Simulation summary

ZnSiO3 in Ibam; PBEsol; largest Si–ligand distance in the first coordination shell: 1.631 angstrom
Sb2S3 in R-3m; LDA; softest optical mode frequency at q = 0 (negative if unstable): 60.76 cm^-1
K-Y-Ag compound KYAg10 in P6/mmm, [1-100] axis strained uniaxially by +1.6%; vdW-DF; density of states within about 0.4 eV of the Fermi energy: 0.416 states/eV per atom
W2Se3S in R3m; PET-OMAD-S (machine-learned potential) (remark: doubtful: it includes the strain energy of another functional's geometry); ΔE vs. Cm order: 0.761 meV/atom
MgZnO2 in P-4m2, -2.4% biaxial strain in the (110) plane, other dimensions held; rigid-ion Morse (force field); total energy per atom referenced to zero strain: 12.75 meV/atom; average in-plane normal stress (+ tensile, − compressive): -7.586 GPa
barium titanium tantalum oxide Ba2TiTaO6 in P4/mmm, -3% (110) biaxial strain, out-of-plane dimension fixed; MACE-MPA-0 (machine-learned potential); total energy per atom referenced to zero strain: 31.65 meV/atom; average in-plane normal stress (+ tensile, − compressive): -13.53 GPa
half-Heusler ZrCoBi, [001] axis strained uniaxially by -1%; PBE; total energy per atom referenced to zero strain: 1.366 meV/atom; longitudinal stress in uniaxial tension (+) or compression (−): -2.174 GPa
strontium lanthanum gallium oxide SrLaGaO4 in I4mm, [110] axis strained uniaxially by -1%; PBEsol; electron effective mass: 0.64 m₀
rock-salt InAs in Fm-3m; r2SCAN; B_0: 72 GPa; vs experiment: bulk modulus 40.6 GPa (6-coordinate, high-pressure phase)
3C-SiC in F-43m; PET-OMat-S (machine-learned potential); B_0: 210 GPa; vs experiment: bulk modulus 220 GPa (β)
GeBiSbTe4, two-dimensional crystal; PBEsol (remark: doubtful); ionization potential (IP): 5.13 eV
Li2SO4 in Fddd; PBE (remark: doubtful); hole eff. mass (directional harmonic avg.): 4.646 m₀
niobium oxide Nb2O5 in Pmm2, -0.5% isotropic strain within the (010) plane; PBEsol; computed energy band gap: 1.35 eV; vs experiment: Nb2O5 (phase not stated): band gap 3.4 eV (n-type)
NbSSe, two-dimensional crystal, biaxial in-plane strain ε = +1%; PBEsol (remark: doubtful); vacuum work function: 5.90 eV
inverse Heusler Mn2CoAl, +2.4% (001) biaxial strain, out-of-plane dimension fixed; PBE (remark: doubtful); net magnetic moment μ: 0.50 μB per atom; vs experiment: unstrained Mn2CoAl (F-43m): saturation moment per atom 0.5 μB (polycrystal, 5 K, SQUID magnetometry)
magnesium cadmium zinc oxide MgCdZnO3 in Cm, [001] axis strained uniaxially by +1%; PBEsol; volume: 13.2 Å3/atom
ScGaO3 in R32; CHGNet 0.3.0 (machine-learned potential); volume: 11.0 Å3/atom
rock-salt NbN; PW91; density of states within about 0.2 eV of the Fermi energy: 0.437 states/eV per atom; average electron speed at the Fermi level: 8.895 10⁵ m/s
YB6 in Pm-3m; SevenNet-l3i5 (machine-learned potential); Voigt–Reuss–Hill shear modulus: 48.32 GPa; VRH Young's modulus: 132.7 GPa; c11: 369.2 GPa; c12: 77.34 GPa; c44: 17.87 GPa; ν_VRH: 0.373; vs experiment: Young's modulus 383 GPa
InGaSeS in P3m1, external pressure of 4 GPa; PBE+D3(BJ); volume: 23.0 Å3/atom
Ir-Pd compound Ir2Pd in I4/mmm; SCAN; density of states within about 0.2 eV of the Fermi energy: 1.196 states/eV per atom
GaAl2PAs2 in P3m1, +0.5% uniaxial strain along [0001]; PBE; volume: 22.9 Å3/atom
In4Te2SeS, two-dimensional crystal, uniaxial strain ε_xx = +0.75%, x ∥ shortest lattice vector; r2SCAN+rVV10 (remark: doubtful); ionization potential (IP): 5.60 eV
GeSc2SeTe3 in Imm2; LDA (remark: doubtful: the gap is so narrow that the bands may be crossed or inverted); computed lowest direct band-gap energy E_dir: 0.110 eV